First-principles data

We ran r2SCAN on BaSr4O5 (space group C2/m) and found that its mean electronic relative permittivity is 3.610 and its long-wavelength refractive index (mean over directions) is 1.900.

We ran PBEsol+DMFT on trigonal SrMn2Sb2 (space group P-3m1) ((0001)-plane biaxial strain: +2%) (remark: not the ground state) and found that its largest lasting moment of a d shell in the paramagnet is 3.776 μB and its largest instantaneous moment of a d shell is 3.881 μB.

When orthorhombic Mn2Co3Al (space group Cmmm) ((100)-plane biaxial strain: +1.5%) is calculated with PBEsol+DMFT, the theoretical band gap is 0.00 eV.

When NbTiGe (space group I4/mmm) is calculated with LDA (VWN), the density of states within about 0.2 eV of the Fermi level is 0.674 states/eV per atom.

When tetragonal Ag2ZnSiTe4 (space group I-4) is calculated with r2SCAN+D4 (remark: doubtful: it includes the strain energy of another functional's geometry), the formation energy is -0.21 eV per atom.

We ran MN15 on zinc-blende CdSe (space group F-43m) (+3% uniaxial strain along [111]) and found that its theoretical band gap is 2.36 eV. In experiments on unstrained CdSe (zincblende, F-43m), the band gap is 1.7 eV (300 K).

When Nb2B (space group R3m) is calculated with HSE06, the density of states within about 0.2 eV of the Fermi level is 0.504 states/eV per atom.

We ran r2SCAN+D3(BJ) on monoclinic C2BiO3 (space group C2/m) (biaxially strained by -2.4% in the (100) plane, cell otherwise fixed) and found that its energy relative to the unstrained cell is 9.781 meV/atom and its mean in-plane stress, positive in tension is -4.976 GPa.

When TiRh2 (space group Cmmm) (+1% biaxial strain in the (001) plane, other dimensions held) is calculated with PBEsol, the lowest optical phonon at the zone centre (negative if imaginary) is 102.9 cm⁻¹.

When tetragonal NbZn2Al (space group P4/mmm) is calculated with r2SCAN, the lattice constant a is 3.889 Å, the lattice constant c is 3.972 Å, the density is 6.926 g/cm³ and the mean distance to the nearest neighbour is 2.750 Å.

When monoclinic InTaO4 (space group C2/m) (uniaxially strained by +0.75% along [010]) is calculated with PET-MAD-S 1.6 (machine-learned potential), the volume is 14.2 Å³ per atom. In the lab, unstrained InTaO4 (P2/c) shows a volume of 11.98 Å³/atom (diffraction).

We ran G0W0+BSE on monoclinic Sr2CN2BrI (space group Cm) and found that its binding energy of the lowest direct exciton is 1.381 eV, its energy of the lowest bright exciton is 5.591 eV and its refractive index at 589 nm with excitons is 1.870.

We ran r2SCAN+rVV10 on tetragonal CaRu2Al3 (space group P4/mmm) and found that its density of states within about 0.2 eV of the Fermi level is 0.482 states/eV per atom.

When tetragonal MgCd5Zn4Sn2 (space group I4/mmm) is calculated with r2SCAN+rVV10 (remark: doubtful: the cell and its end members may not have kept one structure), the energy of mixing from Mg3Zn2Sn and Cd3Zn2Sn in the P4/mmm structure is -2.150 meV/atom.

When orthorhombic In3P2As (space group Pmm2) is calculated with PBEsol, the shear modulus (Hill average) is 30.31 GPa, the Young's modulus (Hill average) is 78.38 GPa, the Poisson's ratio (Hill average) is 0.293, the Vickers hardness (empirical estimate) is 4.577 GPa and the longitudinal speed of sound in a polycrystal is 4.519 km/s.

We ran r2SCAN on tetragonal Cd4SnSiO8 (space group I-4) (fixed Zn4SnSiO8 cell) and found that its lowest optical phonon at the zone centre (negative if imaginary) is 17.06 cm⁻¹.